Calculated properties

trigonal Bi2Mg2Sr in P-3m1; r²SCAN; ρ_calc 5.73 g/cc; cohesion energy 2.72 eV atom⁻¹
tetragonal ordered AgIn0.5Ga0.5Te2 in I-4; r2SCAN+rVV10; bulk modulus 47 GPa
chalcopyrite MgSiAs2; r²SCAN; formation energy -0.42 eV atom⁻¹
rhombohedral AlZnIrNi in R3m; r²SCAN; atomic volume 12.7 Å³/atom
Cu2Al3AsSe4 in I-4m2; r²SCAN; net spin moment 0.00 μ_B/atom
CoPd2S4 in Fd-3m; r²SCAN; maximum local magnetic moment 1.65 μB; net magnetization 0.10 T; magnitude of the spin polarisation P at the Fermi energy 70 %; energy by which FM order is favored over the best competing order 6 meV per magnetic atom
hexagonal PtMgSm in P-62m; PBE; atomic volume 22.3 Å³/atom [observed: volume 21.82 Å³/atom (diffraction)]
tetragonal Cs2S in P4_2/mnm; PBE; calculated band gap 1.00 eV
rhombohedral MnLa2SiO6 in R-3; r2SCAN+U; atomic volume 11.7 Å³/atom
tetragonal ZnY2Ca2N4 in I4/mmm; r2SCAN+rVV10; atomic volume 15.1 Å³/atom
BeIBr in Cmc21; HSE06+D3; calculated band gap 5.31 eV
tetragonal GaZn2B3S8 in P-4; HSE06; calculated band gap 3.83 eV